Computed values

palladium monogermanide (P4/nmm, No. 129) by r2SCAN => volume per atom 15.7 Å³ per atom [observed: PdGe (Pnma): volume = 15.75 Å³/atom (diffraction)]